DFT results

DFT (r2SCAN) run on CuAg2FrS2 in No. 12 finished: harmonic mean of the directional hole effective masses = 0.692 m₀, isotropic shear modulus μ (Hill approximation) = 7.58 GPa, Hill-averaged Young's modulus = 18.86 GPa, isotropic Poisson ratio (VRH) = 0.244, polycrystalline P-wave velocity = 2.105 km/s
hybrid DFT (HSE06) run on TaP in No. 225 finished: near-Fermi-level density of states (DOS, window half-width ≈ 0.2 eV) = 0.605 states/eV per atom, mean Fermi speed = 7.733 10⁵ m/s
HSE06+D3(BJ) run on C22H14N2 in No. 14, at 6 GPa finished: cell volume per atom = 7.4 Å³ per atom; vs measured: C22H14N2 (P21/c) at ambient pressure: volume 9.59 Å³/atom (293 K, diffraction)
SevenNet-l3i5 (machine-learned potential) run on NiCu3Co4 in No. 71 finished: cell volume per atom = 11.3 Å³ per atom
DFT (PBEsol) run on ordered Mg0.5Zn0.5Pt3 in No. 225, -2.4% biaxial strain in the (111) plane finished: near-Fermi-level density of states (DOS, window half-width ≈ 0.2 eV) = 0.831 states/eV per atom, strain-induced change in total energy = 25.32 meV/atom, average in-plane stress (tensile positive) = -12.21 GPa
DFT (r2SCAN) run on CdPbSe2 in No. 186, -1.5% uniaxial strain along [11-20] finished: harmonic mean of the directional hole effective masses = 1.251 m₀, strain-induced change in total energy = 0.749 meV/atom, stress along the uniaxial loading direction (positive for tension) = -0.488 GPa
HSE12s run on Sn2Mg2PAs3 in No. 6 (remark: doubtful: it includes the strain energy of another functional's geometry) finished: energy relative to the C2 ordering = 41.65 meV/atom
HSE06+D3 run on WSe2 in No. 187, at 8 GPa finished: computed E_g = 1.50 eV; vs measured: WSe2 (P-6m2): optical gap 1.66 eV (film, 1 layer, 300 K, micro-photoluminescence)
hybrid DFT (HSE06) run on Al6ScMg in No. 123, -1% biaxial strain in the (001) plane finished: computed E_g = 0.00 eV
EAM (force field) run on Ag6Pt in No. 139 finished: elastic tensor component C44 = 47.67 GPa, isotropic Poisson ratio (VRH) = 0.358, polycrystalline P-wave velocity = 3.657 km/s, S-wave velocity of the polycrystalline material = 1.720 km/s, Debye temperature Θ_D from the average sound velocity = 226.2 K
PET-OMat-S (machine-learned potential) run on Pd3Sn7 in Im-3m (remark: without LO-TO splitting) finished: highest Γ-point phonon frequency = 171 1/cm
N12-SX run on Hf3ZrP4O2 in Amm2 finished: computed E_g = 0.00 eV
DFT (r2SCAN) run on Zr4Ir2Co in R-3m, at 4 GPa finished: (V − V_0)/V_0 = -2.420 %
DFT-LDA run on FeB in P-6m2, -0.75% uniaxial strain along [1-100] finished: near-Fermi-level density of states (DOS, window half-width ≈ 0.2 eV) = 0.426 states/eV per atom, mean Fermi speed = 3.723 10⁵ m/s, strain-induced change in total energy = 0.663 meV/atom, stress along the uniaxial loading direction (positive for tension) = -3.026 GPa
GW (G0W0@r2SCAN) run on Cr2OSBr2 in Pmmn, at 1.5 GPa finished: computed E_g = 2.10 eV
r2SCAN+rVV10 run on InGa2Ni6 in No. 12 (remark: doubtful: it includes the strain energy of another functional's geometry) finished: formation enthalpy = -0.13 eV atom⁻¹
SCAN+rVV10 run on C18H14O2Se2 in No. 2, +1.5% biaxial strain in the (010) plane finished: computed E_g = 0.85 eV
DFT (PBEsol) run on LiSb3O4F2 in No. 38 finished: formation enthalpy = -1.67 eV atom⁻¹
MS1 run on RbIBr2 in No. 166, +2.4% uniaxial strain along [0001], other dimensions held finished: electron effective mass m* = 0.87 m₀
DFT (r2SCAN) run on SnHg2Be3Se6 in C2 finished: cell volume per atom = 26.8 Å³ per atom
DFT (r2SCAN) run on Sr2Ni2SnSi3 in Cm, -1.5% uniaxial strain along [100] finished: lattice parameter a = 8.699 Å, cell length b = 8.351 Å, unit-cell parameter c = 8.893 Å, mass density = 5.255 g/cc, nearest-neighbor distance averaged over all atoms = 2.571 Å, distance from strontium to the closest atom in its first coordination shell = 3.116 Å
DFT (PBEsol) run on ZnMg4SeTe4 in No. 8, +2.25% biaxial strain in the (001) plane finished: electron effective mass m* = 0.15 m₀
PET-OMat-S (machine-learned potential) run on RbLaV2O6 in Fm-3m finished: bulk modulus = 168 GPa
DFT (PBEsol) run on Cu4CaP2 in No. 166 finished: cell volume per atom = 14.4 Å³ per atom